Calculated properties

Q: What does SevenNet-0 (machine-learned potential) give for TiHfMg2O6 (I4mm)?
A: The minimum optical phonon frequency ω_min at the Γ point (imaginary modes negative) is -175.2 cm-1.

Q: What does PBEsol give for Ga2Pt3Ti3B (Amm2)?
A: The theoretical density is 11.46 g/cm3, the average nearest-neighbor distance is 2.433 angstrom, the length of lattice vector a is 3.292 angstrom, the lattice constant c is 6.769 angstrom and the d_avg (Pt site to first-shell neighbours) is 2.593 angstrom.

Task: estimate the r²SCAN+D3(BJ) result for CdSnO2 (P4mm) (in the unit cell of SnMgO2).
Answer: average nearest-neighbor distance 2.170 angstrom and average distance from the Cd site to its 4 nearest neighbors 2.231 angstrom

Q: What does LDA give for a free-standing 2D crystal of TiSeTe?
A: The D(E) averaged from about 0.2 eV below to about 0.2 eV above EF is 0.422 states/eV per atom and the average in-plane Young's modulus of the sheet is 55.73 N/m.

Q: What does PBEsol give for TiHfPb2O6 (Fm-3m) (+1.2% [110] uniaxial strain)?
A: The mean atomic volume is 13.1 Å³ per atom.

Task: estimate the MACE-MPA-0 (machine-learned potential) result for AlPtTa6 (Pm-3).
Answer: incompressibility 200 GPa

Task: estimate the PBE result for a free-standing 2D crystal of tungsten ditelluride (biaxially strained in plane by -0.75%).
Answer: calculated band gap Eg 1.15 eV

Q: What does PBE give for Ag3Cu2Au3 (P-4m2) (-1.5% equibiaxial strain in (001))?
A: The mean atomic volume is 16.3 Å³ per atom.

Q: What does PBEsol give for SnGe2SiO8 (Pm)?
A: The length of lattice vector a is 4.440 angstrom, the lattice parameter b is 2.923 angstrom, the lattice constant c is 8.956 angstrom, the theoretical density is 6.002 g/cm3, the average nearest-neighbor distance is 1.866 angstrom and the lattice parameter β (conventional cell) is 90.63 degrees.

Q: What does PBEsol give for NbZrN2 (P-6m2)?
A: The D(E) averaged from about 0.2 eV below to about 0.2 eV above EF is 0.377 states/eV per atom and the avg. Fermi velocity vF is 4.332 10⁵ m/s.

Q: What does r2SCAN give for a sheet of TiSe2 (on the lattice of HfSe2)?
A: The electron affinity is 5.45 eV.

Q: What does PET-OMat-S (machine-learned potential) give for silver antimony sulfide (R3m)?
A: The incompressibility is 54 GPa.

Task: estimate the rigid-ion Morse (force field) result for SnTiBa2O6 (Fm-3m) (P = 6 GPa).
Answer: mean atomic volume 12.9 Å³ per atom

Task: estimate the PBE result for BaSrHf2O6 (Pmm2) (+2.4% uniaxial strain along [001]).
Answer: length of lattice vector a 4.160 angstrom, lattice parameter b 5.865 angstrom, lattice constant c 6.055 angstrom, theoretical density 7.619 g/cm3, average nearest-neighbor distance 2.228 angstrom and minimum distance from Ba to its nearest neighbors 2.933 angstrom

Q: What does MACE-MPA-0 (machine-learned potential) give for TiSnMn2O6 (R3) (remark: without LO-TO splitting)?
A: The highest optical phonon frequency at Γ is 679 cm-1.

Task: estimate the AM05 result for rorisite (CaFCl) (P4/nmm) (+2.4% equibiaxial strain in (100)).
Answer: energy difference ΔE with respect to the unstrained lattice 5.598 meV/atom and mean biaxial stress (tension positive) 2.098 GPa

Q: What does PBEsol give for GeSi9 (Cm)?
A: The mean atomic volume is 20.3 Å³ per atom.

Task: estimate the PW91 result for rhombohedral antimony (R-3m).
Answer: mean atomic volume 32.1 Å³ per atom
Experiment gives it a volume of 30.20 Å³/atom (diffraction).

Q: What does PBE+U give for W2VKO8 (Imma)?
A: The formation enthalpy is -2.30 eV per atom.

Q: What does PBEsol give for Ge8Se3Te5 (Cm) (+3% equibiaxial strain in (001)) (remark: doubtful: the gap is so narrow that the bands may be crossed or inverted)?
A: The calculated band gap Eg is 0.03 eV.

Task: estimate the optB88-vdW result for C15 Zn2Zr (remark: without LO-TO splitting).
Answer: highest optical phonon frequency at Γ 313 cm-1

Task: estimate the r2SCAN result for rubidium hexachloroplumbate (Fm-3m).
Answer: calculated direct band gap 1.562 eV

Task: estimate the PBE result for Tl6Ni2CrLa (Pmmn).
Answer: total magnetic moment per atom 0.38 μB per atom

Q: What does r2SCAN give for Zr7Co6 (R-3m)?
A: The D(E) averaged from about 0.4 eV below to about 0.4 eV above EF is 0.898 states/eV per atom.

Task: estimate the HSE06 result for Ba2SbNbTe6 (P-3m1) (at 3 GPa).
Answer: calculated band gap Eg 0.00 eV

Task: estimate the PBEsol result for B-phase vanadium dioxide (strained +1.8% in shear between [010] and [001]).
Answer: average nearest-neighbor distance 1.803 angstrom, minimum distance from O to its nearest neighbors 1.699 angstrom and first-shell O bond distance (max.) 2.237 angstrom

Task: estimate the r2SCAN result for GaLiSTe (Fmmm) (P = 1 GPa).
Answer: D(E) averaged from about 0.2 eV below to about 0.2 eV above EF 0.415 states/eV per atom

Task: estimate the PBE+U result for Al2CrF9 (P-3m1).
Answer: total magnetic moment per atom 0.25 μB per atom

Task: estimate the WC result for SnZrBa2O6 (P4/mmm) (+1% equibiaxial strain in (001)).
Answer: hole effective mass mh* harmonically averaged over directions 1.271 m_0

Task: estimate the SevenNet-0 (machine-learned potential) result for Sr2NF (R-3m).
Answer: formation enthalpy -1.88 eV per atom

Task: estimate the LDA result for Ru3CoSi8 (Pm-3m) (remark: doubtful: it includes the strain energy of another functional's geometry).
Answer: formation enthalpy -0.37 eV per atom

Q: What does PBE+D3(BJ) give for SnVSe4 (P-3m1) (-0.75% [11-20] uniaxial strain)?
A: The total magnetic moment per atom is 0.18 μB per atom.